Calculated properties

formula & symmetry & case & theory & remark & result & experimental value \\
\hline
trigonal Ga$_{2}$In$_{4}$N$_{3}$As$_{3}$ & P3m1, No. 156 & - & HSE06 & - & DOS within ~0.4 eV of E$_{F}$ 0.086 states/eV per atom & - \\
tetragonal GaInAg$_{2}$Te$_{4}$ & I-42m, No. 121 & - & PBEsol & - & a 6.269 Å; c 12.78 Å; mass per unit volume 6.021 g/cm3; ⟨d$_{NN}$⟩ 2.693 Å & - \\
tetragonal ordered SnS$_{0.5}$Se$_{0.5}$ & P4/mmm, No. 123 & - & r2SCAN & - & V/N 26 Å3/atom & - \\
Heusler AlCu$_{2}$Ti & - & -2.4% biaxial strain in the (111) plane & HSE06 & - & DOS within ~0.2 eV of E$_{F}$ 0.317 states/eV per atom; mean Fermi speed 6.741 10⁵ m/s & - \\
tetragonal CuIr$_{2}$Hf & P4/mmm, No. 123 & - & PBEsol & - & ΔH$_{f}$ -0.6 eV per atom & - \\
tetragonal PbSr$_{4}$S$_{5}$ & I4/m, No. 87 & - & HSE06 & - & a 9.535 Å; c 6.021 Å; mass per unit volume 4.356 g/cm3; ⟨d$_{NN}$⟩ 3.003 Å & - \\
tetragonal Pt$_{4}$TaBa$_{2}$Si$_{3}$ & P-4m2, No. 115 & - & r²SCAN+SOC & - & DOS within ~0.2 eV of E$_{F}$ 0.545 states/eV per atom & - \\
trigonal Cd$_{5}$BeTe$_{6}$ & P3m1, No. 156 & -1.2% biaxial strain in the (11-20) plane & PBEsol & - & m$_{e}$* 0.09 m₀ & - \\
Zn4TeSSe2 & Cm & +2.4% uniaxial strain parallel to [010] & GLLB-SC & - & calculated direct gap E$_{g}$,dir 1.771 eV & - \\
tetragonal Cu$_{3}$Ta$_{2}$ & I4/mmm, No. 139 & - & BLYP & doubtful: it includes the strain energy of another functional's geometry & ΔH$_{f}$ 0.1 eV per atom & - \\
tetragonal Rh$_{5}$Co$_{3}$ & P4/mmm, No. 123 & - & GAM & - & calculated band gap 0.0 eV & - \\
rhombohedral Nb$_{2}$WV$_{2}$ & R-3m, No. 166 & on the lattice of V2WMn2 & PBEsol & - & B$_{0}$ 442 GPa & - \\
Sc3TiSn2N2 & P3m1 & +0.8% biaxial strain in the (0001) plane & r2SCAN & - & DOS within ~0.2 eV of E$_{F}$ 0.396 states/eV per atom; elastic strain energy 1.883 meV atom⁻¹; mean biaxial stress (tension positive) 2.211 GPa & - \\
monoclinic C$_{10}$H$_{4}$F$_{3}$NO$_{2}$S & P2$_{1}$/c, No. 14 & at 8 GPa & optB88-vdW & doubtful & hole conductivity effective mass (directional harmonic mean) 4.561 m₀ & - \\
orthorhombic LaSO & Cmce, No. 64 & -1.2% biaxial strain in the (010) plane & SCAN & - & V/N 19 Å3/atom & unstrained LaSO (Cmce): volume 19.43 Å³/atom (diffraction) \\
orthorhombic Sn$_{8}$AgNi & C222, No. 21 & - & r2SCAN & - & ΔH$_{f}$ 0.1 eV per atom & - \\